Simulation summary

Zr3PbC (space group Pnma) by r²SCAN -> density 8.48 g/cm³, energy above competing phases 133 meV/atom, cohesive energy 6.05 eV/atom, states at Fermi level 0.49 per eV per atom
Ni7Pd (space group Fm-3m), (100) surface by r²SCAN -> surface energy 2.33 J/m²
La₈Ir₂₄AuGa₁₅ intermetallic (space group Cmm2, #35) by r²SCAN -> shear modulus 87 GPa, Young's modulus 224 GPa
tetragonal La₂CoO₄ (space group I4/mmm, #139) by r2SCAN+U -> formation energy -3.02 eV per atom
lanthanum aluminum carbide (La₃AlC₃) (space group Pmma, #51) by r2SCAN+D4 -> shear modulus 34 GPa, Young's modulus 86 GPa
Ti₂MoAu intermetallic (space group P4/mmm, #123) by r²SCAN -> volume 16.2 Å³ per atom
Er2(SeO3)3 (space group P-1), (100) surface by r²SCAN -> surface energy 0.35 J/m²
Cu8Ga7IrO16 (space group P1) by r²SCAN -> shear modulus 34 GPa, Young's modulus 91 GPa
Fe3Co4Ge2 (space group P-3m1), (01-13) surface by RPBE -> adsorption energy of H by RPBE -0.58 eV
Zn₄Te₃Se (space group P4̄3m, #215), (210) surface by r²SCAN -> surface energy 0.56 J/m²
vanadium cobalt silicide (V₆CoSi) (space group Pm3̄, #200), (321) surface, NSP calculation by r²SCAN -> surface energy 2.93 J/m²
Ce2Co3Ru (space group R-3m) by r²SCAN -> largest atomic moment 1.65 μB, magnetisation 0.00 T, size of the spin polarisation at Fermi level 0.00 %
lithium tin nitride (LiSnN) (space group P6₃mc, #186) by r2SCAN+rVV10 -> magnetic moment 0.00 μB per atom
delafossite AgInO2 (space group R-3m) by DD-RSH-CAM with spin-orbit coupling -> calculated band gap 2.35 eV; vs experiment: band gap 2.05 eV (3-layer polytype, powder, diffuse reflectance)
In3CrO6 (space group Ia-3) by r2SCAN+U+rVV10 -> largest atomic moment 2.50 μB, magnetisation 0.00 T, lead of parallel spins over the best other order -3 meV per magnetic atom
titanium technetium silicide (Ti₂TcSi₆) (space group C222, #21), (101) surface by r²SCAN -> surface energy 1.93 J/m²
thallium lanthanum oxide (Tl₃LaO₆) (space group P2₁/m, #11) by r²SCAN -> density 9.78 g/cm³, energy above competing phases 41 meV/atom, cohesive energy 4.19 eV/atom
potassium scandium bismuth sulfide (K₂Sc₂Bi₂S) (space group I4/mmm, #139) by HSE -> calculated band gap 0.00 eV
BaAg₂GeTe₄ (space group I4̄2m, #121) by r²SCAN -> volume 32.8 Å³ per atom
Hf2Cu2In (space group P42/mnm) by r²SCAN -> shear modulus 68 GPa, Young's modulus 174 GPa
Al2SiTe (space group I-42d), neutral Al vacancy by r²SCAN -> change of the net moment by a vacancy 1 μB
YZr2P3 (space group Immm) by r²SCAN -> formation energy -1.62 eV per atom
indium vanadium oxide (InV₃O₉) (space group C2/c, #15) by r2SCAN+rVV10 -> density 3.23 g/cm³, energy above competing phases 28 meV/atom, cohesive energy 5.70 eV/atom
KCdGeAs₂ (space group P1̄, #2) by r²SCAN -> magnetic moment 0.00 μB per atom
barium bismuth tantalum oxide (Ba₂₄Bi₁₅TaO₆₄) (space group R3m, #160) by r²SCAN -> calculated band gap 1.98 eV
lanthanum platinum silicide (La₃PtSi₃) (space group Imm2, #44) by r²SCAN -> bulk modulus 75 GPa
CaIrGa intermetallic (space group Pnma, #62) by r²SCAN -> formation energy -0.68 eV per atom
CoW23N48 (space group C2) by r²SCAN -> volume 20.4 Å³ per atom
Ag2CdSiTeS3 (space group Cm), C on S's site by the study of a defect (r2SCAN, against HSE06's band edges) -> defect's formation energy in mid-gap, under the growth that favours it 3.19 eV
TaFePd₆ intermetallic (space group P4/mmm, #123), (101) surface by r²SCAN -> surface energy 2.00 J/m²
TmAl2 (space group Fd-3m) by r2SCAN, from the Fermi surface -> mean plasma frequency 4.00 eV
Mn₁₅Ni₁₆Zn intermetallic (space group Fm3̄m, #225), (111) surface by r²SCAN -> surface energy 2.24 J/m²